DFT results

Within HSE06, Ca4GeBr4 (space group C2/m) is found to have a calculated band gap of 0.98 eV. orthorhombic Na₃Ca₂YbBiSb₂ (space group #38) was studied in HSE06, where its calculated band gap equals 1.10 eV. Within HSE06, monoclinic RaGdAgS₃ (space group #12) is found to have a calculated band gap of 2.01 eV. Within HSE06, luzonite-type In₀.₂₅Ga₀.₇₅P (space group #215) is found to have a calculated band gap of 2.05 eV. trigonal CsCaErCl₆ (space group #149) was studied in HSE06 (remark: 4f levels left out), where its calculated band gap equals 7.11 eV. Within r²SCAN, tetragonal ZrPt₂Ag (space group #123) is found to have a calculated band gap of 0.00 eV. Within HSE06, triclinic NbVF₆ (space group #2) is found to have a calculated band gap of 1.75 eV. Within HSE06, monoclinic AgAlMo₂O₈ (space group #15) is found to have a calculated band gap of 4.36 eV. orthorhombic MgRhPt₂ (space group #65) was studied in r²SCAN, where its calculated band gap equals 0.00 eV. Within HSE06, RbAu(IO3)4 (space group C2) is found to have a calculated band gap of 3.73 eV. In experiments on it, the band gap is 2.5 eV. UTiI6 (space group C2/m) was studied in r²SCAN+U+rVV10, where its calculated band gap equals 0.58 eV. Within r²SCAN, BaRuSn3 (space group I4mm) is found to have a calculated band gap of 0.00 eV. Within HSE06, orthorhombic SrZnOTe (space group #36) is found to have a calculated band gap of 2.84 eV. monoclinic CsTlCo₂Cl₆ (space group #15) was studied in r²SCAN+U+rVV10, where its calculated band gap equals 2.80 eV. Within HSE06, hexagonal NiTa₄S₈ (space group #194) is found to have a calculated band gap of 0.00 eV. triclinic Na₄TeO₅ (space group #2) was studied in HSE06, where its calculated band gap equals 4.02 eV. triclinic Nb₂MoO₈ (space group #1) was studied in r²SCAN, where its calculated band gap equals 2.33 eV. SrCa2VCl8 (space group P2/m) was studied in r²SCAN+U+rVV10, where its calculated band gap equals 3.24 eV. tetragonal YbMnRhGe₂ (space group #119) was studied in HSE06, where its calculated band gap equals 0.00 eV. Within HSE06, trigonal RbCaCrCl₆ (space group #163) is found to have a calculated band gap of 4.33 eV. orthorhombic Na₄Zn₂GeSi (space group #38) was studied in HSE06, where its calculated band gap equals 0.00 eV. tetragonal RhIrPt (space group #107) was studied in r²SCAN, where its calculated band gap equals 0.00 eV. tetragonal ordered Hf₀.₅Zr₀.₅O₂ (space group #109) was studied in GW (G0W0 from r²SCAN), where its calculated band gap equals 5.97 eV. tetragonal CrCoZn₂ (space group #99) was studied in r²SCAN, where its calculated band gap equals 0.00 eV.